Calculated properties

[r2SCAN+D3(BJ)-ATM] MgCdZnS3 in Cm: formation energy = -1.19 eV/atom
[PBEsol] MgHfZnGa in Pmmm: average DOS within approximately ±0.2 eV of the Fermi level = 0.336 states/eV per atom, Fermi-surface average of vF = 6.281 10⁵ m/s, Hill shear modulus = 61.23 GPa, isotropic Young's modulus in the Voigt–Reuss–Hill (VRH) scheme = 151.4 GPa, Poisson's ratio νH in the Hill approximation = 0.236, polycrystalline P-wave velocity = 4.642 km/s
[r²SCAN] A15 Mo3Ir, at a pressure of 7.5 GPa: average DOS within approximately ±0.2 eV of the Fermi level = 1.006 states/eV per atom
[LDA] NiZrF6 in R-3: maximum local spin moment = 1.700 Bohr magnetons
[r²SCAN] Mo2IrRu5Al4 in I4/mmm: theoretical band-gap energy = 0.00 eV
[r2SCAN+rVV10] CdI2-type HfSe2, (0001) plane strained biaxially by -0.75%: volume per atom = 24.9 Å3/atom
[MS1] V4Pt in R-3m: formation energy = -0.39 eV/atom
[LDA] Ir5GaAl4 in P4/mmm (remark: doubtful: it includes the strain energy of another functional's geometry): formation energy = -0.83 eV/atom
[r²SCAN] Ta2Nb7 in C2/m: lowest q = 0 optical phonon frequency ν_opt (minus sign if imaginary) = 72.51 1/cm
[r2SCAN+D3(BJ)] CuAlCOCl4 in P-1: volume per atom = 22.9 Å3/atom; vs measured: volume 24.41 Å³/atom (298 K, diffraction)
[PBEsol] NbWMo4 in Cmmm: volume per atom = 15.7 Å3/atom
[r²SCAN] Fe7CoN2 in I4/mmm: lowest q = 0 optical phonon frequency ν_opt (minus sign if imaginary) = 105.7 1/cm
[PET-OMat-S (machine-learned potential)] Pb3Ge5 in Amm2, +2.25% biaxial strain in the (010) plane, other dimensions held (remark: doubtful: it relaxed to a cell whose proportions differ from the given one's by over 8%; without LO-TO splitting): highest phonon wavenumber at q = 0 (without LO–TO splitting) = 229 1/cm
[r²SCAN] Pt4GeSi in P4/mmm: volume per atom = 16.1 Å3/atom
[r²SCAN] InSn in P4/mmm, uniaxial ε_[100] = +2%, ε⊥ = 0 (remark: without LO-TO splitting): highest phonon wavenumber at q = 0 (without LO–TO splitting) = 76 1/cm
[PBEsol] Al4N3P in Cm: Hill shear modulus = 76.97 GPa, isotropic Young's modulus in the Voigt–Reuss–Hill (VRH) scheme = 197.3 GPa, Poisson's ratio νH in the Hill approximation = 0.281, HV (empirical estimate) = 11.62 GPa, polycrystalline P-wave velocity = 9.218 km/s
[PBEsol] WNb4 in P-1: volume per atom = 17.1 Å3/atom
[r²SCAN] RuCoNiAl3 in P4mm: volume per atom = 12.2 Å3/atom
[LDA] Ca3SeC3 in P-6m2: formation energy = -0.62 eV/atom
[PET-OMAD-S (machine-learned potential)] CoCN2 in P63/mmc: lowest q = 0 optical phonon frequency ν_opt (minus sign if imaginary) = 83.07 1/cm
[B1WC] Sr2AuP in Fm-3m: theoretical Eg (direct) = 1.444 eV
[PBEsol] WPt2Ni in P4/mmm: total magnetic moment per atom = 0.16 μB per atom
[rMS-RPBEl] rhombohedral BaBiO3, uniaxially strained by +1.6% along [0001]: average DOS within approximately ±0.2 eV of the Fermi level = 0.089 states/eV per atom, energy relative to the unstrained structure = 1.429 meV atom⁻¹, σ (uniaxial, tension positive) = 1.830 GPa
[HISS] LaGa2Al2 in I4/mmm: average DOS within approximately ±0.2 eV of the Fermi level = 0.372 states/eV per atom